Computed values

- ordered Si1.5Ge0.5C (Cm), under biaxial strain of -0.75% in the (001) plane: SevenNet-l3i5 (machine-learned potential) cell volume per atom 14 Å^3/atom
- Sc4In3Te (Cmmm), in the unit cell of Sc4Bi3Te: LDA theoretical band gap 0.0 eV
- Ni6Cu2SnPb11 (Pm): PBEsol density of states N(E) averaged over approximately E_F ± 0.4 eV 0.512 states/eV per atom
- CdTe (Pnma): r²SCAN+D3(BJ) incompressibility 18 GPa; vs experimental value: CdTe (cubic ZnS type, F-43m): bulk modulus = 42 GPa (mean cation polyhedral modulus, equals crystal's by symmetry)
- Ge2Sn2TeSSe2 (Cm), at a pressure of 0.5 GPa: rev-vdW-DF2 theoretical E_g (direct) 0.544 eV
- HfNi6Zn (P-6m2): PBEsol magnetization M 0.0 μB per atom
- GaSiGe2C3N (Pm): LDA reciprocal of the direction-averaged inverse hole effective mass 0.587 m_0
- HfMn2As2 (I4/mmm), on the lattice of HfMn2P2: PBEsol density of states N(E) averaged over approximately E_F ± 0.2 eV 0.704 states/eV per atom, G_Hill 84.08 GPa, Young's modulus (Voigt–Reuss–Hill average) 232.0 GPa, C11 405.8 GPa, C12 253.8 GPa, C13 280.4 GPa
- ordered CoAl0.75Ga0.25 (P4/mmm), at a pressure of 10 GPa: HSEsol density of states N(E) averaged over approximately E_F ± 0.2 eV 0.203 states/eV per atom
- ordered HfS1.5Te0.5 (P3m1): v2-sregTM density of states N(E) averaged over approximately E_F ± 0.2 eV 0.228 states/eV per atom
- PbCdSe2 (P63mc): LDA reciprocal of the direction-averaged inverse hole effective mass 1.063 m_0
- Rb2CuAuCl2Br4 (I4/mmm): PBEsol (remark: without LO-TO splitting) highest optical phonon frequency at Γ 375 1/cm
- TaMo2B2 (P4/mbm): PBEsol density of states N(E) averaged over approximately E_F ± 0.2 eV 0.487 states/eV per atom
- MgAl2SnO6 (R3): rigid-ion Morse (force field) cell volume per atom 10 Å^3/atom
- C16H30Si2 (P-1), at a pressure of 0.5 GPa: HSE06+D3(BJ) (remark: without LO-TO splitting) highest optical phonon frequency at Γ 3162 1/cm
- orthorhombic Ti3Sn, under biaxial strain of -1.5% in the (001) plane: r²SCAN+D3(BJ) density of states N(E) averaged over approximately E_F ± 0.2 eV 0.841 states/eV per atom, elastic strain energy 6.702 meV per atom, average in-plane stress (tensile positive) -4.251 GPa
- InGa2BP4 (P1): PBEsol energy relative to the Amm2 ordering -11.28 meV per atom
- FeBi3O7 (C2221): rMS-RPBEl (remark: not the ground state) formation energy -0.9 eV per atom
- SrLaZn2Si2 (P-3m1), +2.25% biaxial strain in the (0001) plane: LDA density of states N(E) averaged over approximately E_F ± 0.2 eV 0.433 states/eV per atom
- Mn16PbGe (C2/m): PBEsol cell volume per atom 11 Å^3/atom
- FeAgO4 (I-4), under biaxial strain of +0.8% in the (100) plane: r2SCAN c 4.576 Å, ρ 4.431 g cm⁻³, average nearest-neighbor distance 1.717 Å, minimum first-shell distance around Fe 1.640 Å, longest Fe–neighbour distance in the first coordination sphere 1.641 Å
- 3R-AgAlO2, uniaxial [11-20] strain of +1.5%: DSH theoretical band gap 3.3 eV; vs experimental value: unstrained AgAlO2 (3-layer polytype, R-3m): band gap = 3.2 eV (powder, diffuse reflectance)
- ZrVO4 (P2/c), spins alternating (001) planes: r2SCAN magnetization M 0.0 μB per atom
- C15 ZrCo2: LDA (remark: doubtful: it includes the strain energy of another functional's geometry) formation energy -0.4 eV per atom; vs experimental value: formation enthalpy = -107 kJ/mol (298 K, direct synthesis calorimetry)
- V2Ti3Si4 (P21/c): PBEsol cell volume per atom 14 Å^3/atom
- Li9Zn2 (C2/m): PBEsol density of states N(E) averaged over approximately E_F ± 0.4 eV 0.401 states/eV per atom
- CuScS2 (I-42d): PBEsol incompressibility 78 GPa
- AgCu2SnSe4 (I-42m): SCAN+rVV10 (remark: doubtful: it includes the strain energy of another functional's geometry) formation energy -0.2 eV per atom
- MnCuSn (I4mm), at a pressure of 8 GPa: SevenNet-l3i5 (machine-learned potential) (remark: doubtful: it relaxed to a cell whose proportions differ from the given one's by over 8%) cell volume per atom 15 Å^3/atom
- ZrCrPt6 (P4/mmm): BEEF-vdW (remark: doubtful: it includes the strain energy of another functional's geometry) formation energy -0.6 eV per atom
- C6H8B2O4 (P-1), under biaxial strain of +1.2% in the (010) plane: N12-SX electron band mass 1.69 m_0
- Cr3FeCo4 (I4/mmm), +1.5% biaxial strain in the (001) plane: PET-OMat-S (machine-learned potential) elastic strain energy 4.189 meV per atom, average in-plane stress (tensile positive) 4.097 GPa